{"formula": "Mg3La4Co2 intermetallic", "sg": "No. 10", "xc": "r2SCAN", "DOS within ~0.4 eV of EF [states/eV per atom]": 0.874}
{"formula": "tetragonal LaVO4", "sg": "I41/amd", "case": "Nb substituting for V, 1 in 6", "experiment": "undoped LaVO4 (monoclinic monazite, P21/c): band gap = 3.5 eV (powder)", "xc": "DSH", "computed largest spacing between adjacent energy levels near the Fermi level [eV]": 6.288, "computed HOMO-LUMO energy gap ΔEHL [eV]": 6.288}
{"formula": "KNaZn3O4", "sg": "Cm", "xc": "HSE06", "computed largest spacing between adjacent energy levels near the Fermi level [eV]": 2.862, "computed HOMO-LUMO energy gap ΔEHL [eV]": 2.862}
{"formula": "TiMnRuAl", "sg": "F-43m", "case": "(110) surface, 6.3 Å film", "xc": "PBEsol", "surface energy σ [J m⁻²]": 2.42}
{"formula": "ytterbium iron sulfide (Yb2FeS4)", "sg": "No. 141", "xc": "PBEsol", "lattice parameter a [Å]": 7.548, "unit cell dimension c [Å]": 10.67}
{"formula": "La2AsTe", "sg": "No. 160", "case": "bromine incorporated on the tellurium sublattice, site fraction 1/13", "xc": "HSE06", "DOS within ~0.4 eV of EF [states/eV per atom]": 0.446}
{"formula": "titanium molybdenum vanadium sulfide (TiMo2VS8)", "sg": "No. 156", "case": "tantalum incorporated on the molybdenum sublattice (site 1 of 2), site fraction 1/6", "xc": "HSE06+D3(BJ)", "remark": "doubtful: it includes the strain energy of another functional's geometry", "substitutional energy [eV]": -0.57}
{"formula": "uranium silicide (USi)", "sg": "No. 62", "case": "(010) facet, 5.2 Å thin film", "xc": "r2SCAN", "net magnetization [μB per atom]": 1.10}
{"formula": "yttrium scandium aluminum nitride (YScAl2N4)", "sg": "No. 160", "case": "strontium incorporated on the yttrium sublattice, site fraction 1/4", "xc": "BLYP", "computed largest spacing between adjacent energy levels near the Fermi level [eV]": 0.478, "computed HOMO-LUMO energy gap ΔEHL [eV]": 0.000}
{"formula": "indium gallium aluminum arsenide (In3GaAl2As6)", "sg": "No. 8", "xc": "SCAN+rVV10", "remark": "doubtful: it includes the strain energy of another functional's geometry", "formation energy per atom [eV atom⁻¹]": -0.39}
{"formula": "WNbGe2Si2(100)", "sg": "No. 12", "case": "8.1 Å thin film", "xc": "optB88-vdW", "work function Φ [eV]": 4.43}
{"formula": "ScAgZn2 intermetallic", "sg": "No. 225", "case": "neutral scandium vacancy, calculated in a cell of 32 atoms", "xc": "AM05", "DOS within ~0.4 eV of EF [states/eV per atom]": 0.440}
{"formula": "lithium phosphide (LiP)", "sg": "No. 14", "case": "(010) facet, 9.8 Å thin film", "xc": "r2SCAN", "work function Φ [eV]": 4.31}
{"formula": "francium tin iodide (Fr2SnI4)", "sg": "No. 139", "case": "(100) facet, 6.1 Å thin film", "xc": "MS0", "computed minimum direct band gap [eV]": 1.720}
{"formula": "vanadium hafnium tantalum carbide (VHf2TaC4)", "sg": "No. 166", "xc": "PET-OMAD-S (machine-learned potential)", "B0 [GPa]": 267}
{"formula": "Ca2AgZn3Sn4 intermetallic", "sg": "No. 21", "case": "germanium incorporated on the tin sublattice (site 2 of 3), site fraction 1/12", "xc": "HSE06", "remark": "doubtful: it includes the strain energy of another functional's geometry", "substitutional energy [eV]": 0.11}